Simulation summary

Crystal, Space group, System, measured, Method, Remark, Result
Sb2 Te3, #166, "2D form, 1 layer", bulk Sb2 Te3 (R-3m): band gap = 0.28 eV, r2SCAN+rVV10, -, calculated band gap 0.95 eV
monoclinic NaN3, -, "(100) surface plane, 17.7 Å film", -, DFT (PBEsol), -, mean distance to the nearest neighbour 1.503 Å; distance between the film's outermost nuclei 15.62 Å; shortest distance between two atoms 1.176 Å
Hf2 N4 Nb1 Ti1, #10, "Ta_Hf (site 2 of 2), 1 in 8", -, DFT (PBE), -, density of states within about 0.4 eV of the Fermi level 0.385 states/eV per atom
Ge1 Se2, -, 2D form, -, DFT (PBEsol), -, electron affinity 4.44 eV
Ge1 Si2 Sn1, #160, -, -, DFT (PBEsol), doubtful, density of states within about 0.2 eV of the Fermi level 0.069 states/eV per atom
Ge1 Hf1 Si3 Ti3, #6, -, -, DFT (r2SCAN), -, density of states within about 0.4 eV of the Fermi level 0.359 states/eV per atom
Cd5 S1 Se2 Te2, #8, -, -, GLLB-SC, -, mean electron effective mass 0.09 m_e
Al3 In1 Se4, #1, -, -, DFT (LDA), -, calculated band gap 1.22 eV
C4 Si3 Ti1, #156, -, -, PET-OMAD-S+D3(BJ) (machine-learned potential), -, bulk modulus 202 GPa
Co4 Ni1 Si10, #2, "neutral V_Si (site 5 of 5), 30-atom cell", -, DFT (LDA), -, density of states within about 0.4 eV of the Fermi level 0.347 states/eV per atom
Co2FeSi, Fm-3m, "(110) surface, 7.9 Å film", -, DFT (PBE), -, work function 4.82 eV
Bi1 Mg1 O6 Sb1, #102, -, -, SevenNet-l3i5 (machine-learned potential), -, transverse speed of sound in a polycrystal 3.175 km/s; elastic Debye temperature 453.6 K